Simulation summary

compound; space group; case; functional; mean atomic volume [Å³ per atom]; expt.
CsCuMgSe2; Cmme, #67; -; GGA-PBEsol; 27.7; -
CdHgS2; R3m, #160; -; AM05+U; 25.4; -
Zr3HfO8; I-42m; -; GGA-PBEsol; 11.1; -
MgZnPoTe; Cc; -; GGA-PBEsol; 32.1; -
CaLa2AgAl3Ge2; Amm2; -; GGA-PBEsol; 22.0; -
beta-ErH2; Fm-3m; +2% biaxial strain in the (110) plane; GGA-PBEsol; 11.7; unstrained ErH2 (Fm-3m): volume = 11.20 Å³/atom (diffraction)
CuLaP; P6_3/mmc, #194; -; TM; 19.4; -
AuNiTi2; P4mm, #99; -; HSE; 15.0; -
CaIn2Mg4Sn2Sr; Amm2, #38; -; PET-MAD-S 1.6 (machine-learned potential); 27.4; -
GeO8Sn3; R-3, #148; -; GGA-PBEsol; 10.5; -
WGa3; Pmm2; -; BEEF-vdW; 16.0; -
MoV4; R-3m, #166; 12 GPa; r2SCAN+SOC; 13.0; -
MoRu; Pmma, #51; -; HSE12s; 14.2; -
L12 Co3Ta; -; -; GGA-PBEsol; 11.6; volume = 12.36 Å³/atom (diffraction)
cubic perovskite FeO3Sr; Pm-3m, #221; -; rVV10+U; 11.9; -
As3Ga2In3Sb2; Imm2, #44; -; r2SCAN+D4; 28.3; -
L12 TiIr3; Pm-3m; -; LDA; 13.9; volume = 14.36 Å³/atom (diffraction)
HfN2Zn; I4_1/amd, #141; -; r²SCAN; 11.3; -
P2VW; P-3m1, #164; -; r²SCAN; 13.8; -
BaHfN2; I-42d, #122; -; HSE; 19.1; -
K2PdSe2; Immm, #71; -; PET-OMat-S (machine-learned potential); 28.0; -
CaPbSn2Te4; P2/m, #10; -; r²SCAN; 33.3; -
CdO2Te3Zn4; R3m, #160; -; HSE; 22.6; -
AsB2In2N2Sb; Cm, #8; -; HSE; 15.9; -
Zr2TiNbN4; P3m1; -; LDA; 10.6; -
TaCo; Cmcm; -; HSE; 14.0; -
TiPt4Al; Cmmm; -; HSE; 15.0; -
GeSi; Cm, #8; 3 GPa; PET-OMAD-S (machine-learned potential); 20.5; -
RuAl2; I4/mmm; -; GAM; 13.7; -
AlMo4Nb; P-3m1, #164; -; OFR2; 15.7; -
SrLaAg2Ge2; P-3m1; -; r²SCAN; 25.0; -
N3Na; R-3m, #166; -; LDA; 13.3; -